{"formula": "zinc-blende BP", "sg": "F-43m", "xc": "optPBE-vdW", "computed electronic band gap [eV]": 1.41, "expt.": "band gap 2.0 eV (adamantine, 300 K)"}
{"formula": "cesium magnesium antimonide CsMgSb", "sg": "#129", "xc": "DFT-HSE06", "computed electronic band gap [eV]": 1.33}
{"formula": "HfSTe", "sg": "#12", "xc": "rVV10", "computed electronic band gap [eV]": 0.00}
{"formula": "tantalum monosulfide", "sg": "#187", "xc": "DFT (LDA)", "computed electronic band gap [eV]": 0.00}
{"formula": "Cu3Au-type Ni3Mn", "case": "uniaxial [001] strain of +2%", "xc": "TM", "computed electronic band gap [eV]": 0.00, "expt.": "unstrained Ni3Mn (ordered fcc, Pm-3m): band gap 0 eV (metallic, no gap)"}
{"formula": "ordered Zr0.5Ti0.5SeS2", "sg": "#6", "xc": "HSE06+D3(BJ)", "computed electronic band gap [eV]": 0.95}
{"formula": "θ-aluminum(III) oxide", "sg": "#12", "case": "uniaxial [100] strain of +1.6%", "xc": "rMS-RPBEl", "computed electronic band gap [eV]": 5.20, "expt.": "unstrained Al2O3 (θ, C2/m): band gap 7.4 eV"}
{"formula": "stannite SnHgCu2Te4", "xc": "DFT-HSE06", "computed electronic band gap [eV]": 0.44}
{"formula": "SrClBr", "sg": "R-3m", "case": "+0.5% biaxial strain in the (11-20) plane", "xc": "DFT-HSE06", "computed electronic band gap [eV]": 5.85}
{"formula": "lead magnesium iodide Pb2MgI6", "sg": "#162", "xc": "r²SCAN+D3(BJ)", "computed electronic band gap [eV]": 2.91}
{"formula": "aluminum indium tungsten oxide AlInWO6", "sg": "#149", "case": "-2% isotropic strain within the (10-10) plane", "xc": "DFT-HSE06", "computed electronic band gap [eV]": 3.71}
{"formula": "CdFeCs2C6N6", "sg": "#225", "case": "2 GPa", "xc": "DFT (LDA)", "computed electronic band gap [eV]": 3.98}
{"formula": "VAu3", "sg": "Pm-3m", "xc": "DFT-HSE06", "computed electronic band gap [eV]": 0.00}
{"formula": "Al5N2PAs2", "sg": "#8", "xc": "HISS+SOC", "computed electronic band gap [eV]": 1.67}
{"formula": "intermetallic Nb2MoCo", "sg": "#123", "xc": "DFT-PBEsol", "computed electronic band gap [eV]": 0.00}
{"formula": "fluorite ceric oxide", "case": "+1.5% isotropic strain within the (111) plane", "xc": "DD-r²SCANH", "computed electronic band gap [eV]": 3.24, "expt.": "unstrained CeO2 (fluorite, Fm-3m): band gap 3.2 eV (single crystal, UV-visible absorption)"}
{"formula": "intermetallic Rh2CuAl2", "sg": "#156", "xc": "HSE12s", "computed electronic band gap [eV]": 0.00}
{"formula": "calcite-type nitrate of soda", "xc": "r²SCAN+rVV10", "computed electronic band gap [eV]": 3.55}
{"formula": "TeSeO6", "sg": "R-3", "xc": "N12-SX", "computed electronic band gap [eV]": 2.64}
{"formula": "Pd2TlRbCs2S4", "sg": "#8", "case": "+3.38% shear, axes [001] and [010]", "xc": "DD-RSH-CAM", "computed electronic band gap [eV]": 2.69}
{"formula": "magnesium boronitride", "sg": "#194", "xc": "WC", "computed electronic band gap [eV]": 1.12}
{"formula": "Si7C", "sg": "#25", "case": "uniaxial [100] strain of -2.4%", "xc": "HSE03", "computed electronic band gap [eV]": 0.00}
{"formula": "ordered Na0.5Li0.5TaS2", "sg": "#164", "case": "-0.5% isotropic strain within the (0001) plane", "xc": "LDA+SOC", "computed electronic band gap [eV]": 0.56}
{"formula": "yttrium lutetium aluminum oxide Y2LuAlO6", "sg": "#148", "xc": "DFT-HSE06", "computed electronic band gap [eV]": 5.86}
{"formula": "Nb2PdS4Se2", "sg": "#12", "xc": "SCAN+rVV10", "computed electronic band gap [eV]": 0.00}
{"formula": "CdPb4S3Se2", "sg": "#107", "case": "+2.25% isotropic strain within the (110) plane", "xc": "EV93", "computed electronic band gap [eV]": 0.69}
{"formula": "PbHg4S5", "sg": "Imm2", "xc": "MVS", "computed electronic band gap [eV]": 1.38}
{"formula": "yttrium silver phosphide YAg3P", "sg": "#99", "xc": "DFT-HSE06", "computed electronic band gap [eV]": 0.00}
{"formula": "Au5Ag", "sg": "P-62m", "case": "+1.5% shear strain between [0001] and [11-20]", "xc": "DFT-PBEsol", "computed electronic band gap [eV]": 0.00}
{"formula": "Be3CdZn2Se6", "sg": "P3m1", "xc": "DFT-HSE06", "computed electronic band gap [eV]": 2.35}
{"formula": "CsRb2InCl4", "sg": "P2/m", "xc": "SCAN+rVV10", "computed electronic band gap [eV]": 3.72}
{"formula": "ordered LiGa0.5Al0.5O2", "sg": "#82", "xc": "DFT (LDA)", "computed electronic band gap [eV]": 4.27}